Computed values

Formula	Space group	System	Theory	Remark	Result	measured
rock salt indium mononitride	-	-0.5% uniaxial strain along [111]	DFT-LDA	-	strain energy Es 0.277 meV atom⁻¹; tension-positive uniaxial stress -1.512 GPa	-
Al1 Ga1 In1 P1 Te3	Cm	-	r2SCAN meta-GGA	doubtful	CBM effective mass 0.17 mₑ	-
PbCd₃Zn₂Se₆ (lead cadmium zinc selenide)	Cm	-	GW (G0W0 from r2SCAN)	-	calculated bandgap energy 2.23 eV	-
LiGaS2	P-4m2	-	PBE0	-	calculated bandgap energy 4.13 eV	LiGaS2 (Pna21): optical gap = 4.02 eV (at 80 K, from a Tauc plot of absorption, on a single crystal)
Y3InZn2	P4/mmm	-	PET-MAD-S 1.6 (machine-learned potential)	-	maximum phonon frequency at Γ (simulation cell) 172.0 cm-1	-
ordered In₀.₂₅Al₀.₇₅P₀.₇₅As₀.₂₅	Pmm2	at 1.5 GPa	r2SCAN meta-GGA	-	static relative permittivity 10.2	-
Al1 B1 N2	Pm	+3.6% biaxial strain in the (100) plane, other dimensions held	DD-PBE0	-	calculated lowest direct bandgap 4.920 eV	-
Sc3AlN	Cmmm	-	optB86b-vdW	-	mean atomic volume 17.1 Å³/atom	-
RbMgTlF₄ (rubidium magnesium thallium fluoride)	I4mm	-	r2SCAN meta-GGA	-	formation energy from the elements -3.06 eV per atom	-
NaLi2AlF6	R-3	-	r2SCAN+rVV10	-	formation energy from the elements -3.47 eV per atom	-
Mg₂ZrRh₄In intermetallic	P4/mmm	-	PET-OMat-S (machine-learned potential)	-	lowest optical phonon frequency at Γ (imaginary shown as negative) 102.0 cm-1	-
I1 La1 Li1 N1	R3m	on the lattice of LiLaNBr	DFT (PBEsol)	-	avg. NN distance rNN 2.152 Å; mean I-site bond distance (CN = 3) 2.620 Å	-